Computed values

formula & space group & system & functional & remark & result & measured \\
\hline
MgO & Fm-3m & - & LAK & doubtful: it includes the strain energy of another functional's geometry & formation energy per atom -3.02 eV atom⁻¹ & formation enthalpy = -601.7 kJ/mol (298 K, coarse-crystalline) \\
tetragonal Pd1 Pt1 Si1 & I$\bar{4}$m2, No. 119 & platinum-site gold ($\mathrm{Au_{Pt}}$), 1 in 8 & vdW-DF-cx & - & N(E) within ~0.4 eV of E$_F$ 0.422 states/eV per atom & - \\
Mn1 Sb1 & - & (10$\bar{1}$0)-oriented film, about 10 Å thick, with As for the outermost Sb & r2SCAN & - & net magnetic moment μ 1.78 μB per atom & - \\
(10$\bar{1}$0) rhombohedral Mg1 N2 Zr1 surface & R$\bar{3}$m, No. 166 & 5.6 Å film & PBE & - & theoretical band-gap energy 0.00 eV & - \\
WC-type TaC & - & - & MACE-MPA-0 (machine-learned potential) & - & mean atomic volume 11.6 Å^3/atom & TaC (Fm-3m): volume = 11.04 Å³/atom (diffraction) \\
(0001) hcp Hf surface & P6$_3$/mmc, No. 194 & 17.7 Å film & WC & - & N(E) within ~0.2 eV of E$_F$ 1.062 states/eV per atom & - \\
(10$\bar{1}$0) hexagonal Al1 In1 S3 surface & P6$_3$/mmc, No. 194 & 13.5 Å film & PBEsol & doubtful: it includes the strain energy of another functional's geometry & surface energy per unit area 0.45 J m⁻² & - \\
trigonal Al1 Ga5 P6 & P3m1, No. 156 & gallium-site cadmium ($\mathrm{Cd_{Ga}}$) (site 3 of 5), 1 in 15 & PBEsol & - & unit-cell parameter a 3.842 Å; lattice parameter c 19.09 Å; ⟨d⟩ from the doped site to its 4 NNs 2.500 Å; volume change per atom 1.012 % & - \\
RuIr & P-6m2 & (11-20) surface, 8.1 Å film & PET-OMat-S (machine-learned potential) & - & surface energy per unit area 3.10 J m⁻² & - \\
tetragonal Ga1 La1 O4 Sr1 & I4mm, No. 107 & neutral strontium-on-lanthanum antisite defect ($\mathrm{Sr_{La}}$), 35-atom cell, from the pure elements & WC & doubtful: it includes the strain energy of another functional's geometry & ΔE$_f$ 3.31 eV & - \\
monoclinic O5 Ta1 V1 & P2$_1$/m, No. 11 & - & PBE+D3(BJ) & - & mean atomic volume 12.2 Å^3/atom & O5 Ta1 V1 (Pnma): volume = 16.19 Å³/atom (diffraction) \\
trigonal Ge6 Si1 Sn5 & P31m, No. 157 & germanium-site arsenic ($\mathrm{As_{Ge}}$) (site 1 of 3), 1 in 18 & r2SCAN & - & theoretical highest occupied to lowest unoccupied eigenvalue gap 0.000 eV & - \\
(010) monoclinic S2 Se1 Ti3 surface & Cm, No. 8 & 4.9 Å film & RPBE & doubtful: it includes the strain energy of another functional's geometry & surface energy per unit area 1.14 J m⁻² & - \\
rhombohedral As4 Bi3 Ga4 In4 Sb1 & R3m, No. 160 & - & LDA & - & theoretical band-gap energy 0.00 eV & - \\
monoclinic Ge1 Si5 & C2/m, No. 12 & - & r2SCAN & - & mean atomic volume 20.6 Å^3/atom & - \\
zinc-blende SiGe & F-43m & (110) surface, 5.9 Å film, hydrogen-capped & revPBE & - & E$_{vac}$ − E$_{VBM}$ 4.66 eV & - \\
Al4P3As & R3m & (11-20) surface, 7.9 Å film & PBE & - & E$_{vac}$ − E$_{VBM}$ 5.63 eV & - \\
LiNaS & F-43m & - & SevenNet-0 (machine-learned potential) & - & max. Γ phonon freq. (computed cell) 307.7 cm^-1 & - \\
tetragonal O6 Sn1 Sr2 Zr1 & I4/m, No. 87 & neutral zirconium-on-strontium antisite defect ($\mathrm{Zr_{Sr}}$), 30-atom cell, from the pure elements & RPBE & doubtful & ΔE$_f$ 4.00 eV & - \\
(110) beta-Sn surface & - & 12.4 Å film & PBEsol & - & surface energy per unit area 0.67 J m⁻² & Sn (I41/amd): mean surface energy = 0.68 J/m² (at the melting point) \\
orthorhombic ordered Ga$_{0.8}$Al$_{0.2}$P & Imm2, No. 44 & neutral aluminum-on-phosphorus antisite defect ($\mathrm{Al_{P}}$) (next to 4 Ga), 30-atom cell, from the pure elements & RPBE & doubtful: it includes the strain energy of another functional's geometry & ΔE$_f$ 3.24 eV & - \\
Co1 Cu1 Si2 & - & (010)-oriented film, about 11 Å thick (on the ordered crystal's own axes) & PBEsol & - & N(E) within ~0.2 eV of E$_F$ 0.502 states/eV per atom & - \\
ordered HfTe$_{1.5}$S$_{1.5}$ & - & two-dimensional (2D) nanosheet & r2SCAN & doubtful & vacuum work function 4.86 eV & - \\
monoclinic O3 Sn2 Zn1 & P2$_1$/m, No. 11 & two-dimensional (2D) nanosheet, 1 layer & r2SCAN+D3(BJ) & doubtful: it relaxed to a cell whose proportions differ from the given one's by over 8% & formation energy per atom -1.25 eV atom⁻¹ & - \\
rhombohedral Ga1 S1 & R$\bar{3}$m, No. 166 & under +2.4% of biaxial strain in the (0001) plane & vdW-DF-cx & - & theoretical largest energy gap near the Fermi level 0.838 eV; theoretical highest occupied to lowest unoccupied eigenvalue gap 0.838 eV & Ga1 S1 (3-layer polytype, R-3m): band gap = 2.55 eV (film, room-temperature photoluminescence) \\
(010) orthorhombic Al4 Ta1 Ti1 surface & Amm2, No. 38 & 3.9 Å film & r2SCAN & - & vacuum work function 4.18 eV & - \\
Mg2CdZnO4 & P3m1 & neutral Zn vacancy, 32-atom cell & LDA & - & mean outward relaxation of the nearest neighbours around the defect 0.233 Å; maximum atomic displacement in the host lattice 0.388 Å & - \\
(11$\bar{2}$0) trigonal ordered Mg$_{0.5}$Zn$_{0.5}$Te surface & P3m1, No. 156 & 4.5 Å film & HSE06@PBE & - & theoretical smallest valence-to-conduction band gap at the same k-point 3.515 eV & - \\
monoclinic Al4 N6 Sc1 Y1 & Cm, No. 8 & - & PET-MAD-S 1.6 (machine-learned potential) & - & polycrystalline shear modulus in the Voigt-Reuss-Hill approximation 121.4 GPa; Young's modulus (Voigt–Reuss–Hill average) 292.0 GPa; max. Γ phonon freq. (computed cell) 804.7 cm^-1; excess enthalpy over a mechanical mixture of C2/m YSc$_5$N$_6$ and C2/m YAl$_5$N$_6$ 67.11 meV per atom; isotropic Poisson ratio (VRH) 0.203; polycrystalline longitudinal elastic wave velocity v$_l$ 8.509 km s⁻¹ & - \\
(001) alpha-Ge surface & - & 14.4 Å film, hydrogen-capped & PBEsol & - & electron affinity 4.11 eV & - \\
TaSiC2 & P3m1 & Ga substituting for Si (site 1 of 2), 1 in 8 & r2SCAN & - & unit-cell parameter a 3.251 Å; lattice parameter c 10.84 Å; ⟨d⟩ from the doped site to its 4 NNs 2.050 Å; volume change per atom 1.133 % & - \\
monoclinic Pt1 Se4 Sn1 & P2$_1$/m, No. 11 & - & rev-vdW-DF2 & - & mean atomic volume 23.8 Å^3/atom & - \\